TiNbW2Al12 (Pmmm), neutral W-on-Al antisite (site 1 of 6), 32-atom cell, from the pure elements by PET-OMat-S (machine-learned potential) -> energy of formation 1.23 eV
olivine magnesium orthosilicate by rigid-ion Morse (force field) -> average volume per atom 10.6 Å3/atom; vs lab value: volume 10.37 Å³/atom (diffraction)